## Ti5C2N3 (space group P-6m2)
r²SCAN results
calculated density: 5.013 g/cc
mean nearest-neighbour (NN) spacing: 2.157 Å
lattice parameter a: 2.946 Å
length of lattice vector c: 13.46 Å
⟨dNN⟩ (Ti site, 6-fold coordination): 2.169 Å

## zincblende indium(III) nitride, -1.5% isotropic strain within the (110) plane
r²SCAN results
calculated density: 6.971 g/cc
mean nearest-neighbour (NN) spacing: 2.149 Å
shortest bond length from In to its first coordination sphere: 2.149 Å
d_max from In to its first coordination shell: 2.156 Å
perpendicular strain ε⊥ along the (110) normal: 1.263 %
lab value: unstrained InN (cubic, F-43m): density = 6.97 g/cm³ (X-ray)

## InAl4P5 (space group Imm2)
r²SCAN results
calculated density: 2.920 g/cc
mean nearest-neighbour (NN) spacing: 2.383 Å
lattice parameter a: 3.929 Å
lattice parameter b: 19.66 Å
length of lattice vector c: 5.557 Å
⟨dNN⟩ (P site, 4-fold coordination): 2.409 Å

## Sc4Al3InO12 (space group P-1, No. 2)
HSE06 results
calculated density: 4.741 g/cc
mean nearest-neighbour (NN) spacing: 1.932 Å
lattice parameter a: 4.982 Å
lattice parameter b: 5.289 Å
length of lattice vector c: 7.546 Å
mean Al–neighbor distance (6 nearest neighbors): 1.925 Å

## GaPOSe2S (space group P1, No. 1)
r²SCAN results
calculated density: 3.680 g/cc
mean nearest-neighbour (NN) spacing: 1.913 Å
lattice parameter a: 5.283 Å
lattice parameter b: 5.839 Å
length of lattice vector c: 5.921 Å
mean S–neighbor distance (2 nearest neighbors): 2.176 Å

## LiAuGe2 (space group P-6m2, No. 187)
r²SCAN results
calculated density: 4.370 g/cc
mean nearest-neighbour (NN) spacing: 2.395 Å
lattice parameter a: 4.714 Å
length of lattice vector c: 6.892 Å
mean first-shell distance ⟨R⟩ for the Ge site: 2.139 Å

## HfTiNi3W (space group R3m, No. 160)
r²SCAN results
calculated density: 11.49 g/cc
mean nearest-neighbour (NN) spacing: 2.577 Å
lattice parameter a: 4.926 Å
length of lattice vector c: 12.09 Å
mean Ni–neighbor distance (6 nearest neighbors): 2.464 Å
mean W–neighbor distance (6 nearest neighbors): 2.466 Å

## L21 Co2FeAl, -1% isotropic strain within the (001) plane
r²SCAN results
calculated density: 7.427 g/cc
mean nearest-neighbour (NN) spacing: 2.443 Å
shortest bond length from Al to its first coordination sphere: 2.443 Å
d_max from Al to its first coordination shell: 2.443 Å
perpendicular strain ε⊥ along the (001) normal: 1.058 %

## B19 MoIr
PBEsol results
calculated density: 16.48 g/cc
mean nearest-neighbour (NN) spacing: 2.702 Å
lattice parameter a: 4.415 Å
lattice parameter b: 2.744 Å
length of lattice vector c: 4.793 Å
⟨dNN⟩ (Mo site, 12-fold coordination): 2.737 Å
lab value: a = 4.429, b = 2.752, c = 4.804 Å (polycrystal, X-ray powder diffraction, on the paper's own axes)

## InSn2Sb (space group R3m, No. 160)
r²SCAN results
calculated density: 6.785 g/cc
mean nearest-neighbour (NN) spacing: 3.070 Å
lattice parameter a: 4.137 Å
length of lattice vector c: 23.48 Å
⟨dNN⟩ (In site, 6-fold coordination): 3.109 Å

## InGa2As3 (space group Imm2, No. 44)
r²SCAN results
calculated density: 5.403 g/cc
mean nearest-neighbour (NN) spacing: 2.481 Å
lattice parameter a: 4.104 Å
lattice parameter b: 12.32 Å
length of lattice vector c: 5.823 Å
⟨dNN⟩ (As site, 4-fold coordination): 2.519 Å

## Sn2ZrS2Se4 (space group P-3m1, No. 164)
r2SCAN+rVV10 results
calculated density: 5.182 g/cc
mean nearest-neighbour (NN) spacing: 2.662 Å
lattice parameter a: 3.772 Å
length of lattice vector c: 18.42 Å
⟨dNN⟩ (Zr site, 6-fold coordination): 2.588 Å

## Sr3Ga2O6 (space group I4/mmm)
r²SCAN results
calculated density: 5.533 g/cc
mean nearest-neighbour (NN) spacing: 2.074 Å
lattice parameter a: 3.851 Å
length of lattice vector c: 20.17 Å
⟨dNN⟩ (Ga site, 5-fold coordination): 1.945 Å

## SnBi4O7 (space group P-3m1, No. 164)
r2SCAN+rVV10 results
calculated density: 8.948 g/cc
mean nearest-neighbour (NN) spacing: 2.357 Å
lattice parameter a: 3.620 Å
length of lattice vector c: 17.45 Å
mean first-shell distance ⟨R⟩ for the O site: 2.462 Å

## Zn3GaN4 (space group P-43m, No. 215)
r²SCAN results
calculated density: 5.764 g/cc
mean nearest-neighbour (NN) spacing: 1.939 Å
lattice parameter a: 4.526 Å
mean Zn–neighbor distance (4 nearest neighbors): 1.974 Å
mean Ga–neighbor distance (4 nearest neighbors): 1.918 Å

## NiCu (space group Amm2, No. 38)
r²SCAN results
calculated density: 9.282 g/cc
mean nearest-neighbour (NN) spacing: 2.454 Å
lattice parameter a: 4.099 Å
lattice parameter b: 7.459 Å
length of lattice vector c: 4.292 Å
⟨dNN⟩ (Ni site, 12-fold coordination): 2.489 Å

## AgLi2AsS4 (space group I-42m)
r²SCAN results
calculated density: 3.236 g/cc
mean nearest-neighbour (NN) spacing: 2.289 Å
lattice parameter a: 5.655 Å
length of lattice vector c: 10.43 Å
⟨dNN⟩ (Li site, 4-fold coordination): 2.405 Å

## CdPbBr6 (space group R-3, No. 148)
r²SCAN results
calculated density: 5.290 g/cc
mean nearest-neighbour (NN) spacing: 2.756 Å
lattice parameter a: 6.810 Å
length of lattice vector c: 18.74 Å
⟨dNN⟩ (Pb site, 6-fold coordination): 2.752 Å

## beryllium selenide (space group P6_3/mmc, No. 194)
r²SCAN results
calculated density: 4.925 g/cc
mean nearest-neighbour (NN) spacing: 2.458 Å
lattice parameter a: 3.514 Å
length of lattice vector c: 5.548 Å
⟨dNN⟩ (Be site, 6-fold coordination): 2.458 Å
lab value: BeSe (sphalerite, F-43m): density = 4.315 g/cm³

## BiSb3S4Br4 (space group P1, No. 1)
r2SCAN+D3(BJ) results
calculated density: 5.163 g/cc
mean nearest-neighbour (NN) spacing: 2.656 Å
lattice parameter a: 6.353 Å
lattice parameter b: 7.227 Å
length of lattice vector c: 7.917 Å
mean Sb–neighbor distance (5 nearest neighbors): 2.752 Å

## Cu7Si (space group Fm-3m, No. 225), -1% strain applied along the [110] axis
r²SCAN results
calculated density: 8.560 g/cc
mean nearest-neighbour (NN) spacing: 2.509 Å
shortest bond length from Si to its first coordination sphere: 2.509 Å
d_max from Si to its first coordination shell: 2.537 Å
average strain perpendicular to the loading direction: 0.319 %

## TaZnGaMg (space group I-4m2)
r²SCAN results
calculated density: 8.665 g/cc
mean nearest-neighbour (NN) spacing: 2.834 Å
lattice parameter a: 4.062 Å
length of lattice vector c: 7.906 Å
⟨dNN⟩ (Mg site, 12-fold coordination): 2.847 Å

## Ti3InC2 MAX phase
r²SCAN results
calculated density: 5.843 g/cc
mean nearest-neighbour (NN) spacing: 2.260 Å
lattice parameter a: 3.118 Å
length of lattice vector c: 19.07 Å
⟨dNN⟩ (In site, 12-fold coordination): 3.074 Å

## Rb2TaCl6 (space group Fm-3m, No. 225)
r²SCAN results
calculated density: 3.684 g/cc
mean nearest-neighbour (NN) spacing: 2.663 Å
lattice parameter a: 10.06 Å
⟨dNN⟩ (Ta site, 6-fold coordination): 2.407 Å
lab value: a = 10.069 Å (cubic K2PtCl6-type, 300 K, powder XRD)